1. PbZrO3 (space group Pbam): r2SCAN meta-GGA volume 14.4 Å³/atom; vs experimental value: volume 14.27 Å³/atom (100 K, diffraction)
2. CuNbPtW (space group No. 25), under 8 GPa: r2SCAN meta-GGA longest distance from Cu to its first shell of neighbours 2.803 Å, change in volume -3.005 %
3. O2TeU2 (space group No. 139): PBEsol+SOC (remark: doubtful) density of states within about 0.2 eV of the Fermi level 1.919 states/eV per atom
4. S2Se2Sn2Te2Ti (space group No. 12), -3% (100) biaxial strain, out-of-plane dimension fixed: HSE06+D3(BJ) density of states within about 0.2 eV of the Fermi level 0.166 states/eV per atom